First-principles data

Crystal  Symmetry  System  Method  Remark  Highest-frequency Γ mode without LO–TO splitting [cm⁻¹]  measured
monoclinic TlSbCl₆  C2/m  -  PBEsol  without LO-TO splitting  337  -
monoclinic GaSe (gallium(II) selenide)  C2/m  on the lattice of GaTe  rVV10  without LO-TO splitting  266  unstrained GaSe (ε, P-6m2): highest zone-centre phonon 308 cm⁻¹ (298 K, A1' mode, Raman)
trigonal AlIn₃N₃As  P3m1  -  PBEsol  without LO-TO splitting  680  -
chalcopyrite cadmium tin arsenide  -  -  PBEsol  without LO-TO splitting  223  -
rhombohedral Zr₃N₂  R-3m  -1.2% uniaxial strain along [1-100]  r2SCAN  without LO-TO splitting  489  -
tetragonal Ni₄BC  P4/mmm  -  PBEsol  without LO-TO splitting  603  -
rhombohedral ordered MgSn₀.₅Ge₀.₅Se₃  R3  -  PBEsol  without LO-TO splitting  257  -
tetragonal Al₆PAs₅  P-4m2  -  GFN1-xTB (tight binding)  without LO-TO splitting  413  -
monoclinic ordered Ga₀.₅Al₀.₅BSb₂  Cm  -  r2SCAN  without LO-TO splitting  552  -
IrIn6  P4/mmm  at 2 GPa  PBEsol  without LO-TO splitting  169  -
tetragonal Mo₂WNb  P4/mmm  -  MACE-MPA-0 (machine-learned potential)  without LO-TO splitting  258  -
tetragonal AlCd₂AuSe₄  I-42m  on the lattice of AgCd2AlSe4  PBEsol  without LO-TO splitting  335  -
cubic TaAlPb₂O₆  Fm-3m  -  WC  without LO-TO splitting  822  -
rhombohedral Sb  R-3m  +1% biaxial strain in the (11-20) plane  SevenNet-l3i5 (machine-learned potential)  without LO-TO splitting  152  unstrained Sb (R-3m): highest zone-centre phonon 155.8 cm⁻¹ (single crystal, 7 K, femtosecond pump-probe reflectivity)
hexagonal KO (potassium peroxide)  P-6m2  -  PBEsol  without LO-TO splitting  791  KO (Cmce): highest zone-centre phonon 762 cm⁻¹ (powder, Raman)
Ca2AuMg  P4/mmm  -  BLYP  without LO-TO splitting  239  -